{"formula": "LuIr2", "sg": "Fd-3m", "xc": "r²SCAN", "volume [Å³ per atom]": 17, "measured": "volume = 17.25 Å³/atom (diffraction)"}
{"formula": "NaTiON", "sg": "Pmmn", "case": "no spin", "xc": "r²SCAN", "calculated band gap [eV]": 0.8}
{"formula": "Li1 P1 Ra1", "sg": "P6₃/mmc", "xc": "r²SCAN", "net magnetic moment [μB per atom]": 0.0}
{"formula": "O3 Rb2 Si1", "sg": "Cmcm", "xc": "r²SCAN", "density [g/cm³]": 3.72, "energy above competing phases [meV/atom]": 28, "cohesive energy [eV/atom]": 4.92}
{"formula": "Ge1 Hf2 Ir2 Se1", "sg": "P4̄m2", "xc": "r2SCAN+rVV10", "net magnetic moment [μB per atom]": 0.0}
{"formula": "Cl1 I2 Sb1", "sg": "Immm", "xc": "optB88-vdW", "formation energy [eV per atom]": -0.5}
{"formula": "Zn2TiSiN4", "sg": "I-4", "case": "temperature: 300", "xc": "Boltzmann equation in PET-MAD, on a structure that the potential relaxed and DFT didn't", "mean lattice thermal conductivity at 300 K by the Boltzmann equation in a learned potential [W/(m K)]": 34.94, "lattice thermal conductivity in its best direction at 300 K by the Boltzmann equation in a learned potential [W/(m K)]": 35.92, "lattice thermal conductivity in its worst direction at 300 K by the Boltzmann equation in a learned potential [W/(m K)]": 34.45, "ratio of the best direction's lattice thermal conductivity to the worst's at 300 K by the Boltzmann equation in a learned potential": 1.04, "mean lattice thermal conductivity with one isotope of each element at 300 K by the Boltzmann equation in a learned potential [W/(m K)]": 36.90, "mean width of the phonons, as a share of their frequency, at 300 K by the Boltzmann equation in a learned potential [%]": 0.7}
{"formula": "CdH", "sg": "F-43m", "xc": "r²SCAN", "net magnetic moment [μB per atom]": 0.0}
{"formula": "La1 N3 Sr1", "sg": "P4/mmm", "xc": "r²SCAN", "net magnetic moment [μB per atom]": 0.0}
{"formula": "galena (PbS)", "xc": "r2SCAN+rVV10", "density-of-states mass of the electrons [mₑ]": 0.45, "electron mass in the lightest direction [mₑ]": 0.19, "electron mass in the heaviest direction [mₑ]": 0.19, "electrons' distance to the next band at their edge [eV]": 1.58, "density-of-states mass of the holes [mₑ]": 0.39, "hole mass in the lightest direction [mₑ]": 0.16, "measured": "electron mass = 0.1 m_e, hole mass = 0.1 m_e (approximate)"}
{"formula": "half-Heusler MgAuSn", "sg": "F4̄3m", "xc": "r²SCAN", "volume [Å³ per atom]": 22, "measured": "volume = 21.95 Å³/atom (diffraction)"}
{"formula": "C1 Hf2 P1", "sg": "P6₃/mmc", "xc": "phonons alone in r2SCAN, at 300 K", "mean free path of electrons at 300 K in r2SCAN [nm]": 5.7}